rev-vdW-DF2 predicts that MoSe2 (R-3m, #166) has a volume of 20.1 Å³/atom.
LDA gives CO2 (P42/mnm) (started as P41212) a volume of 12.3 Å³/atom. In the lab, CO2 (Pa-3) shows a volume of 14.82 Å³/atom (150 K, diffraction).
PBEsol gives Ag2RbSe2Tl (P-3m1, #164) (P-3m1-type order, 25% pairs of dissimilar atoms) a volume of 26.7 Å³/atom.
r2SCAN gives AlFe2Ti (P4/mmm, #123) ((100) biaxial strain, ε = -1.5%) a volume of 12.0 Å³/atom.
r2SCAN predicts that In5Ni2Zr (I4/mmm, #139) ((001) biaxial strain, ε = +1.5%) has a volume of 19.0 Å³/atom.
PBEsol+D3 predicts that O2Se (P21, #4) (remark: doubtful: it relaxed to a cell whose proportions differ from the given one's by over 8%) has a volume of 14.5 Å³/atom. In experiments on O2Se (P42/mbc), the volume is 14.58 Å³/atom (139 K, diffraction).
PBEsol predicts that Al9In3N2 (P-3m1, #164) has a volume of 17.3 Å³/atom.
MACE-MPA-0 (machine-learned potential) gives Ni4ScZn (F-43m, #216) ((001) biaxial strain, ε = +1.5%) a volume of 13.1 Å³/atom.
r2SCAN predicts that Pd3PtNi6 (Pm) (Pm order with 18% unlike pairs) has a volume of 12.6 Å³/atom.
PBEsol gives CdSb8Zn (P-1, #2) a volume of 29.3 Å³/atom.
rev-vdW-DF2 gives Hf2NbS3Te3 (P3m1, #156) ((0001) biaxial strain, ε = -3%) a volume of 23.3 Å³/atom.
PET-OMat-S (machine-learned potential) predicts that Cu3AgIn5 (I-4m2) has a volume of 20.9 Å³/atom.
SevenNet-l3i5 (machine-learned potential) gives CrF6Sb (R-3, #148) a volume of 15.9 Å³/atom.
r2SCAN gives MoO2PSr (P4/mmm, #123) (pressure: 4 GPa) a volume of 15.3 Å³/atom.
SevenNet-0 (machine-learned potential) predicts that MgLa2SiS6 (R-3) has a volume of 21.3 Å³/atom.
PBEsol gives Al2O6SnZn (R3, #146) (R3-type order, 77% pairs of dissimilar atoms) a volume of 9.9 Å³/atom.